Task: estimate the hybrid DFT (HSE06) result for the (0 0 1) surface of RuIr (Pmma) (18.8 Å film) (remark: doubtful: it includes the strain energy of another functional's geometry).
Answer: surface energy γ 3.08 J/m^2

Q: What does DFT (r2SCAN) give for a substitutional Ge impurity at the In site (Ge_In) (site 4 of 4) in CdIn4P4S (R3m) (1 in 16)?
A: The lattice constant a is 4.171 Å, the lattice constant c is 50.96 Å, the average distance from the impurity site to the 4 nearest atoms is 2.439 Å and the relative change in volume per atom is -0.499 %.

Task: estimate the r²SCAN+rVV10 result for a 2D sheet of KSnFI2 (P2_1/m) (1 layer).
Answer: formation enthalpy -1.69 eV atom⁻¹

Task: estimate the hybrid DFT (HSE06) result for the (0 1 0) surface of In2B2PAs3 (Cm) (7.5 Å film) (remark: doubtful: it includes the strain energy of another functional's geometry).
Answer: surface energy γ 0.25 J/m^2

Task: estimate the DFT (r2SCAN) result for a substitutional Cd impurity at the Ga site (Cd_Ga) (site 5 of 6) in Ga6AlSb7 (P1) (1 in 12) (remark: doubtful: it includes the strain energy of another functional's geometry).
Answer: energy of substitution 0.63 eV

Task: estimate the DFT (LDA) result for Rh substituting for Mg (site 1 of 2) in Mg2SiO4 (P-3m1) (1 in 12) (remark: doubtful: it includes the strain energy of another functional's geometry).
Answer: energy of substitution 6.88 eV

Task: estimate the HISS+SOC result for the (1 0 0) surface of LuBiO3 (Pnma) (9.1 Å film) (remark: doubtful: it includes the strain energy of another functional's geometry).
Answer: surface energy γ 0.93 J/m^2

Q: What does r²SCAN+rVV10 give for Ti3InS6 (P-3m1)?
A: The lattice constant a is 3.405 Å and the lattice constant c is 19.62 Å.

Task: estimate the DFT (r2SCAN) result for a neutral Ti-on-Si antisite defect (Ti_Si) in TiPtSi (P6_3mc) (36-atom cell).
Answer: D(E) averaged from about 0.4 eV below to about 0.4 eV above EF 0.479 states/eV per atom

Q: What does DFT (PBEsol) give for ordered Cs0.5Rb0.5HBr2 (I422)?
A: The compression modulus is 12 GPa.

Task: estimate the DFT (LDA) result for a neutral interstitial B atom (B_i) in Sr5Al5Sn (P-6m2) (44-atom cell).
Answer: D(E) averaged from about 0.4 eV below to about 0.4 eV above EF 0.397 states/eV per atom

Task: estimate the DFT (LDA) result for Ta substituting for Hf (site 2 of 2) in Hf4ZrS10 (P-3m1) (1 in 12) (remark: doubtful: the moment doesn't fit the electron count, so bands are partly filled on this k-mesh).
Answer: net spin magnetic moment per cell 0.560 μ_B and max. atomic spin moment ms 0.221 μ_B

Task: estimate the hybrid DFT (HSE06) result for a substitutional Cl impurity at the B site (Cl_B) (site 2 of 4) in beta-B3Si (1 in 48).
Answer: energy of substitution 6.34 eV

Q: What does DFT (LDA) give for WO3 (P4/nmm)?
A: The compression modulus is 211 GPa.
When WO3 (P21/c) is measured, the bulk modulus is 27 GPa.

Q: What does hybrid DFT (HSE06) give for a neutral Si vacancy defect (Vac_Si) (site 1 of 3) in ordered Ge0.75Si0.25 (P3) (72-atom cell)?
A: The calculated maximum gap around the Fermi energy is 0.281 eV.

Q: What does hybrid DFT (HSE06) give for the (1 0 0) surface of BaCaSi (Pnma) (12.7 Å film) (remark: doubtful: the gap is so narrow that the bands may be crossed or inverted)?
A: The calculated electronic band gap is 0.11 eV.

Q: What does DFT (PBEsol) give for the (110) surface of Mg4Cu5Zn (P4/mmm) (4.4 Å film) (remark: doubtful)?
A: The D(E) averaged from about 0.2 eV below to about 0.2 eV above EF is 0.436 states/eV per atom.

Q: What does rev-vdW-DF2 give for a substitutional Ge impurity at the Si site (Ge_Si) (next to 2 Hf, 2 Mo and 2 Pt) in HfMoPt4Si6 (Pm) (1 in 12) (remark: doubtful: it includes the strain energy of another functional's geometry)?
A: The energy of substitution is 0.51 eV.

Q: What does hybrid DFT (HSE06) give for Ba2GeNAs (P2_1/m)?
A: The calculated electronic band gap is 0.47 eV.

Task: estimate the AM05 result for Ni substituting for Pd in Y2PdAs2 (P63mc) (1 in 8).
Answer: D(E) averaged from about 0.4 eV below to about 0.4 eV above EF 0.254 states/eV per atom

Q: What does hybrid DFT (HSE06) give for a substitutional Si impurity at the Hf site (Si_Hf) in orthorhombic-II HfO2 (1 in 16)?
A: The energy of substitution is 3.74 eV.

Task: estimate the DFT (PBEsol) result for the (1 0 0) surface of Pd6SnTe2 (I4mm) (6.0 Å film).
Answer: surface energy γ 1.10 J/m^2

Q: What does r²SCAN+rVV10 give for Br substituting for S (site 3 of 4) in Sn5S8Se2 (P-3m1) (1 in 24) (remark: doubtful)?
A: The energy of substitution is 0.19 eV.

Q: What does DFT (r2SCAN) give for the (1 1 0) surface of ordered RuGe0.2Si0.8 (P4/mmm) (4.1 Å film)?
A: The average nearest-neighbor distance is 2.453 Å, the slab thickness between the outermost nuclei is 2.304 Å and the shortest interatomic distance d_min is 2.432 Å.

Task: estimate the DFT (r2SCAN) result for La4CSe3 (P2/c).
Answer: D(E) averaged from about 0.4 eV below to about 0.4 eV above EF 0.384 states/eV per atom

Task: estimate the SevenNet-0 (machine-learned potential) result for the (11-20) surface of Rh2Co3Ni (P3m1) (6.4 Å film).
Answer: surface energy γ 2.10 J/m^2

Task: estimate the hybrid DFT (HSE06) result for the (0 1 0) surface of NbRh (P2_1/m) (13.6 Å film).
Answer: D(E) averaged from about 0.2 eV below to about 0.2 eV above EF 0.702 states/eV per atom

Task: estimate the r²SCAN+rVV10 result for a substitutional Nb impurity at the Ga site (Nb_Ga) in FeCo2Ga (Fm-3m) (1 in 8).
Answer: energy of substitution 0.57 eV

Task: estimate the DFT (r2SCAN) result for a neutral Al vacancy defect (Vac_Al) (site 2 of 5) in ordered In0.125Al0.875N (Cm) (32-atom cell).
Answer: average outward movement of the atoms coordinating the defect site 0.244 Å and displacement d_max of the most displaced host atom 0.326 Å

Task: estimate the DFT (r2SCAN) result for a neutral Ti vacancy defect (Vac_Ti) (site 2 of 3) in Ti3TaWC5 (R3m) (40-atom cell).
Answer: D(E) averaged from about 0.4 eV below to about 0.4 eV above EF 0.268 states/eV per atom

Task: estimate the hybrid DFT (HSE06) result for Li5C9PO10 (Cm) (far pair).
Answer: lattice constant a 12.75 Å, unit-cell parameter b 9.542 Å, lattice constant c 9.809 Å and shortest P···P pair distance d_min 2.205 Å

Q: What does rigid-ion Morse (force field) give for BaSnO3 (Pnma) (remark: doubtful: it relaxed to a cell whose proportions differ from the given one's by over 8%)?
A: The volume is 18.1 Å³/atom.
Experiment gives BaSnO3 (Pm-3m) a volume of 13.87 Å³/atom (diffraction).